Ni<sub>7</sub>IrGe<sub>4</sub> (space group P-3m1) / hybrid DFT (HSE06) / enthalpy of formation: -0.3 eV/atom
Ag<sub>2</sub>CaGeS<sub>3</sub>Se (space group P2<sub>1</sub>) / B1WC / calculated lowest direct band-gap energy E<sub>dir</sub>: 2.304 eV
RbCrSe2 (space group R-3m), spins up-down-up-down / PBEsol+U / largest atomic spin magnetic moment: 3.128 μB / ΔE relative to the FM-initialised state: 96.98 meV per Cr atom
ScMn3Ag12 (space group P4/mmm) / MACE-MPA-0 (machine-learned potential) (remark: not the ground state) / elastic tensor component C<sub>44</sub>: 42.24 GPa / Poisson's ratio (Voigt–Reuss–Hill average): 0.362 / longitudinal sound speed in the polycrystalline material: 3.637 km/s / polycrystalline shear wave velocity: 1.693 km/s / elastic Debye temperature θ<sub>D</sub>: 217.4 K
PbSnPd<sub>5</sub> (space group P4/mmm), +1% uniaxial strain along [001] / DFT (PBEsol) / calculated bandgap: 0.0 eV
ReSrF<sub>6</sub> (space group R-3m) / SevenNet-0 (machine-learned potential) (remark: without LO-TO splitting) / maximum zone-center phonon frequency (no LO-TO splitting): 614 1/cm
tetragonal SrCdW₂O₈ (space group I4̄) / GAM / harmonic average of the effective mass of holes over crystal directions: 2.771 m₀
NaAg2AlH6 (space group Fm-3m) / hybrid DFT (HSE06) / m<sub>e</sub>*: 0.49 m₀
Ag<sub>3</sub>MnTi<sub>4</sub> (space group P4/mmm) / hybrid DFT (HSE06) / density of states N(E) averaged over approximately E<sub>F</sub> ± 0.2 eV: 0.507 states/eV per atom / spin polarization around the Fermi energy: -8.55 % / largest atomic spin magnetic moment: 1.129 μB
AlAu<sub>2</sub>Zr (space group P6<sub>3</sub>/mmc) / LAK (remark: doubtful: it includes the strain energy of another functional's geometry) / enthalpy of formation: -0.5 eV/atom
GaAl<sub>3</sub>Ba<sub>2</sub>Se<sub>8</sub> (space group Pm) / N12 / harmonic average of the effective mass of holes over crystal directions: 0.848 m₀
Pt<sub>6</sub>CrMo (space group P4/mmm), +1% biaxial strain in the (100) plane / DFT (r2SCAN) / average volume per atom: 15 Å3/atom
SnSe (space group Imm2) / optB88-vdW / calculated bandgap: 0.0 eV [experimental value: SnSe (Pnma): band gap = 0.9 eV (approximate)]
CsH (space group Pm-3m), +2% biaxial strain in the (111) plane / PET-OMAD-S (machine-learned potential) / average volume per atom: 27 Å3/atom [experimental value: unstrained CsH (Fm-3m): volume = 32.40 Å³/atom (diffraction)]
Mo2FeB2 (space group P4/mbm), +2.4% biaxial strain in the (110) plane, other dimensions held / DFT (r2SCAN) / density of states N(E) averaged over approximately E<sub>F</sub> ± 0.2 eV: 0.486 states/eV per atom / spin polarization around the Fermi energy: 14.75 % / largest atomic spin magnetic moment: 2.380 μB / energy difference ΔE with respect to the unstrained lattice: 24.93 meV atom⁻¹ / mean biaxial stress (tension positive): 15.05 GPa
NiRh<sub>5</sub> (space group P4/mmm) / DFT (PBEsol) / length of lattice vector a: 2.664 angstrom / cell length c: 11.00 angstrom / calculated density: 12.20 g/cc / average nearest-neighbour interatomic distance: 2.607 angstrom
SnGe<sub>5</sub>Se<sub>5</sub>Te (space group P2/m) / MACE-MPA-0 (machine-learned potential) (remark: without LO-TO splitting) / maximum zone-center phonon frequency (no LO-TO splitting): 183 1/cm
RuScNaH<sub>6</sub> (space group F-43m) / SCAN+rVV10 / average volume per atom: 8 Å3/atom
PtCu6Al (space group P-6m2) / WC (remark: doubtful) / density of states N(E) averaged over approximately E<sub>F</sub> ± 0.2 eV: 0.337 states/eV per atom
Al<sub>2</sub>In<sub>4</sub>Sb<sub>3</sub>As<sub>3</sub> (space group P-4m2), +1.2% biaxial strain in the (001) plane / DFT (PBEsol) / spectral reflectance at 589 nm: 39.80 % / optical constant n at 589 nm: 3.951 / optical constant n at 193 nm: 0.807 / imaginary part of the refractive index at 193 nm: 2.190
BiPd<sub>2</sub>Te (space group P-6m2), +2.4% uniaxial strain along [1-100] / hybrid DFT (HSE06) / average volume per atom: 22 Å3/atom
InGaP2 (space group R3m), R3m order with 25% unlike pairs / DFT (r2SCAN) / calculated bandgap: 1.2 eV [experimental value: Ga0.5In0.5P (alloy, F-43m): band gap = 1.98 eV]
IrO<sub>2</sub> (space group R-3m) / r2SCAN+D3(BJ) / average volume per atom: 12 Å3/atom [experimental value: IrO2 (P42/mnm): volume = 10.68 Å³/atom (diffraction)]
Cr<sub>6</sub>CSe<sub>2</sub> (space group C2/m) / PET-OMat-S (machine-learned potential) / lowest q = 0 optical phonon frequency ν<sub>opt</sub> (minus sign if imaginary): 88.69 1/cm
Ge2SnS3Se3 (space group P3m1) / hybrid DFT (HSE06) / calculated bandgap: 0.5 eV
TaNaO<sub>3</sub> (space group Pnma), at 3 GPa / DFT (r2SCAN) / m<sub>e</sub>*: 1.44 m₀
Sc6InGaAl4N12 (space group Cm) / GW (G0W0@r2SCAN) / calculated bandgap: 3.5 eV
Ba2CaCu2Tl2O8 (space group I4/mmm), at 4 GPa / DFT (r2SCAN) / average volume per atom: 14 Å3/atom [experimental value: Ba2CaCu2Tl2O8 (I4/mmm) at ambient pressure: volume = 14.52 Å³/atom (diffraction)]
AlNb<sub>2</sub>V<sub>3</sub> (space group P4/mmm) / PET-OMat-S (machine-learned potential) / Voigt–Reuss–Hill shear modulus: 24.14 GPa / VRH Young's modulus: 68.80 GPa / elastic tensor component C<sub>11</sub>: 221.5 GPa / elastic tensor component C<sub>12</sub>: 130.1 GPa / elastic tensor component C<sub>13</sub>: 111.0 GPa / elastic tensor component C<sub>33</sub>: 232.2 GPa
Ba2BiSb3Se8 (space group Cm) / PBEsol+D3 / m<sub>e</sub>*: 0.22 m₀
Cr4Cu2CN (space group Pmm2), +1.5% uniaxial strain along [001] / vdW-DF-C09 / net magnetization: 0.0 μB/atom
AgAuSc (space group P4/mmm) / PET-OMAD-S (machine-learned potential) / lowest q = 0 optical phonon frequency ν<sub>opt</sub> (minus sign if imaginary): 71.04 1/cm